Computed values

With r2SCAN+SOC, we obtain for the (001) surface plane of Au₂Y in I4/mmm, no. 139 (thickness t = 8.9 Å) a calculated band gap E_g of 0.0 eV.

Calculations on the (010) surface plane of AuV in P2₁/m, no. 11 (thickness t = 8.2 Å) with r2SCAN+SOC yield a calculated band gap E_g of 0.0 eV.

Calculations on the (100) surface plane of ScY₄Sb₅ in I4/m, no. 87 (thickness t = 4.8 Å) with HSE06 hybrid DFT yield a calculated band gap E_g of 0.6 eV.

With r2SCAN+rVV10, we obtain for the (111) surface plane of Pd (thickness t = 13.4 Å) a calculated band gap E_g of 0.0 eV. In the lab, bulk Pd (Fm-3m) shows a band gap of 0 eV (a metal, no gap).

With HSE06 hybrid DFT, we obtain for the (100) surface of Mg2CdZn2Te5 in I-4m2 (6.7 Å film) a calculated band gap E_g of 2.5 eV.

With vdW-DF-cx, we obtain for the (101) surface plane of Fe₂BaSe₄ in I4/m, no. 87 (thickness t = 4.3 Å) (remark: not the ground state; doubtful) a calculated band gap E_g of 0.0 eV.

Calculations on In₉Al₃P₂Sb₁₀ in Cm, no. 8 with N12-SX yield a calculated band gap E_g of 0.7 eV.

Calculations on the (110) surface of post-perovskite MgGeO3 in Cmcm (5.4 Å film) with HSE06 hybrid DFT yield a calculated band gap E_g of 3.9 eV. In the lab, bulk MgGeO3 (Pbca) shows an optical gap of 5.68 eV (polycrystal, 295 K, diffuse reflectance).

With HSE06 hybrid DFT, we obtain for the (110) surface plane of Al₄Cu₃Co in P4/mmm, no. 123 (thickness t = 8.2 Å) a calculated band gap E_g of 0.0 eV.

With HSE06 hybrid DFT, we obtain for Ge in P4₂/mnm, no. 136 a calculated band gap E_g of 1.5 eV.

With HSE12s, we obtain for the (110) surface plane of ordered Cd₀.₇₅Hg₀.₂₅Se in Pmc2₁, no. 26 (thickness t = 11.3 Å) a calculated band gap E_g of 2.0 eV.

Calculations on a thin (110)-oriented layer of SnPd₅ (~9 Å thick ({111} of the parent cubic lattice), outermost Pd replaced by Pt) with HSEsol yield a calculated band gap E_g of 0.0 eV.

With HSE06 hybrid DFT, we obtain for Sn₃Cl₈ in P2₁/c, no. 14 a calculated band gap E_g of 2.8 eV.

Calculations on the (110) surface plane of FeRu₂Ta in Fm-3m, no. 225 (thickness t = 6.5 Å) with DFT (PBEsol) yield a calculated band gap E_g of 0.0 eV.

Calculations on TaNb9 in P4/mmm with HSE12s yield a calculated band gap E_g of 0.0 eV.

With HSE06@PBE, we obtain for a sheet of Ge2BiSb3Te8 in Pm (1 layer) a calculated band gap E_g of 0.7 eV.

With HSE06 hybrid DFT, we obtain for the (101) surface of Ti2Rh4Ni2B in I4/mmm (4.4 Å film) a calculated band gap E_g of 0.0 eV.

With HSEsol, we obtain for PdIrLa₂ in P4/mmm, no. 123 a calculated band gap E_g of 0.0 eV.

Calculations on the (100) surface plane of Bi₂HgSn₂ in P-1, no. 2 (thickness t = 13.2 Å) with HSE06 hybrid DFT yield a calculated band gap E_g of 0.0 eV.

With HSE03, we obtain for ordered In₀.₈Al₀.₂P₀.₈As₀.₂ in I-4m2, no. 119 a calculated band gap E_g of 1.4 eV.

With HSE06 hybrid DFT, we obtain for Mo₂WTa in P4/mmm, no. 123 a calculated band gap E_g of 0.0 eV.

Calculations on the (10-10) surface of IrCo in P-3m1 (4.6 Å film) with HISS yield a calculated band gap E_g of 0.0 eV.

Calculations on the (001) surface plane of Pt₂LaGe in Pnma, no. 62 (thickness t = 8.8 Å) with DFT (PBEsol) yield a calculated band gap E_g of 0.0 eV.

Calculations on PtY₂ in Pnma, no. 62 with HSE06 hybrid DFT yield a calculated band gap E_g of 0.0 eV.

With HSE06 hybrid DFT, we obtain for Sn₄Zn₂Sr₃ in C2/m, no. 12 a calculated band gap E_g of 0.0 eV.

Calculations on LuYF₆ in Fm-3m, no. 225 with HSE06@PBE yield a calculated band gap E_g of 9.3 eV.

With mBEEF, we obtain for the (100) surface of Rb2HgGeSe4 in I-4 (11.6 Å film) a calculated band gap E_g of 1.7 eV.

Calculations on Ag₂O₃ in Fdd2, no. 43 with r2SCAN+D4 yield a calculated band gap E_g of 0.7 eV.

Calculations on Bi₂Ca₂Sr₂S in I4/mmm, no. 139 with HSE12 yield a calculated band gap E_g of 1.4 eV.

With HSE06 hybrid DFT, we obtain for a thin (100)-oriented layer of Zn₂Ca₂Sr (about 9 Å thick, orientation given in the ordered crystal's axes, with magnesium in place of the outermost calcium) a calculated band gap E_g of 0.0 eV.

With DFT (PBEsol), we obtain for the (100) surface of Pb2FeTaO6 in I4/m (8.4 Å film) (remark: not the ground state) a calculated band gap E_g of 0.0 eV.

Calculations on the (010) surface of Ag2Cr2SiS6 in C2/m (5.1 Å film) with HSE06 hybrid DFT (remark: not the ground state) yield a calculated band gap E_g of 0.4 eV.